{"formula": "GaGeSiO6", "sg": "P2", "xc": "DFT-LDA", "D(E) averaged from about 0.2 eV below to about 0.2 eV above EF [states/eV per atom]": 0.875}
{"formula": "3C-carborundum", "xc": "RPBE", "E_f [eV/atom]": -0.23, "measured": "formation enthalpy = -0.338 eV/atom (β, cubic, 298 K)"}
{"formula": "TiMoCSi", "sg": "R3m", "xc": "r2SCAN meta-GGA", "E_f [eV/atom]": -0.44}
{"formula": "vanadium diboride (VB2)", "sg": "P63/mmc", "xc": "DFT (PBE)", "mass density [g/cc]": 4.782, "mean nearest-neighbour distance [Å]": 1.878, "lattice parameter along the a axis [Å]": 2.942, "lattice constant c [Å]": 13.45, "average of the 10 shortest interatomic distances from the V site [Å]": 2.270, "measured": "VB2 (hexagonal, P6/mmm): density = 5.07 g/cm³ (theoretical (X-ray) density)"}
{"formula": "PbCaNb2O6", "sg": "P4/mmm", "xc": "optB86b-vdW", "D(E) averaged from about 0.2 eV below to about 0.2 eV above EF [states/eV per atom]": 0.308}
{"formula": "α-titanium", "case": "+0.5% uniaxial strain along [1-100]", "xc": "r2SCAN meta-GGA", "D(E) averaged from about 0.2 eV below to about 0.2 eV above EF [states/eV per atom]": 0.906, "strain energy [meV/atom]": 0.187, "uniaxial stress (tension positive) [GPa]": 0.729}
{"formula": "cubic perovskite barium lithium fluoride", "xc": "DFT (PBE)", "E_f [eV/atom]": -3.49}
{"formula": "LiNaTa2O6", "sg": "P4/mmm", "xc": "DFT (PBEsol)", "volume per atom [Å^3/atom]": 12.3}
{"formula": "Mo2N", "sg": "R-3m", "case": "-2.25% biaxial strain in the (0001) plane", "xc": "PET-OMat-S (machine-learned potential)", "strain energy [meV/atom]": 15.12, "mean biaxial stress (tension positive) [GPa]": -8.851}
{"formula": "PbCrO3", "sg": "Pm-3m", "xc": "DFT (PBEsol)", "remark": "not the ground state", "volume per atom [Å^3/atom]": 11.2}
{"formula": "zinc-blende cadmium monosulfide", "sg": "F-43m", "case": "+1% biaxial strain in the (001) plane", "xc": "PBE0", "calculated smallest valence-to-conduction band gap at the same k-point [eV]": 2.423, "measured": "unstrained CdS (sphalerite, F-43m): band gap = 2.4 eV"}
{"formula": "MgB2Br8", "sg": "P-3m1", "xc": "PET-OMat-S+D3(BJ) (machine-learned potential)", "E_f [eV/atom]": -0.81}
{"formula": "vacancy-ordered double perovskite cesium chlorostannate", "sg": "Fm-3m", "case": "-1% biaxial strain in the (110) plane", "xc": "r2SCAN meta-GGA", "calculated smallest valence-to-conduction band gap at the same k-point [eV]": 3.093, "measured": "unstrained Cs2SnCl6 (vacancy-ordered double perovskite, Fm-3m): band gap = 3.9 eV"}
{"formula": "SnSiSe4", "sg": "C2", "xc": "MACE-MPA-0 (machine-learned potential)", "volume per atom [Å^3/atom]": 33.2}
{"formula": "HfNb4N5", "sg": "I4/mmm", "case": "+0.75% uniaxial strain along [001]", "xc": "DFT (PBE)", "lattice parameter along the a axis [Å]": 3.120, "lattice constant c [Å]": 22.78, "mass density [g/cc]": 9.290, "mean nearest-neighbour distance [Å]": 2.211, "d_min(Nb–first shell) [Å]": 2.221, "largest Nb–ligand distance in the first coordination shell [Å]": 2.446}
{"formula": "Ga6N5P", "sg": "P3m1", "case": "+1% biaxial strain in the (0001) plane", "xc": "PET-MAD-S 1.6 (machine-learned potential)", "strain energy [meV/atom]": 2.536, "mean biaxial stress (tension positive) [GPa]": 3.171}
{"formula": "Ga8P3As2Sb3", "sg": "Pm", "case": "+2.4% biaxial strain in the (100) plane", "xc": "DFT-LDA", "strain energy [meV/atom]": 12.07, "mean biaxial stress (tension positive) [GPa]": 3.301}
{"formula": "W3ZrSe8", "sg": "Pmm2", "case": "-0.5% uniaxial strain along [001]", "xc": "GFN1-xTB (tight binding)", "volume per atom [Å^3/atom]": 19.9}
{"formula": "Ge3Si5", "sg": "P3m1", "xc": "DFT (PBEsol)", "lattice parameter along the a axis [Å]": 3.894, "lattice constant c [Å]": 12.84, "mass density [g/cc]": 3.528, "mean nearest-neighbour distance [Å]": 2.377, "d_min(Ge–first shell) [Å]": 2.393, "largest Ge–ligand distance in the first coordination shell [Å]": 2.466}
{"formula": "perovskite potassium zinc trifluoride", "xc": "WC", "volume per atom [Å^3/atom]": 13.3, "measured": "volume = 13.29 Å³/atom (diffraction)"}
{"formula": "MoRu2Al", "sg": "Fm-3m", "case": "at 3 GPa", "xc": "PET-OMat-S (machine-learned potential)", "volume per atom [Å^3/atom]": 14.1}
{"formula": "boron antimonide (BSb)", "sg": "F-43m", "xc": "r2SCAN+rVV10", "volume per atom [Å^3/atom]": 17.9}
{"formula": "nantokite (copper monochloride)", "case": "-1.5% biaxial strain in the (110) plane", "xc": "DFT (PBEsol)", "strain energy [meV/atom]": 1.208, "mean biaxial stress (tension positive) [GPa]": -0.649}
{"formula": "TiV3O8", "sg": "Cmmm", "xc": "DFT (PBE)", "volume per atom [Å^3/atom]": 10.1}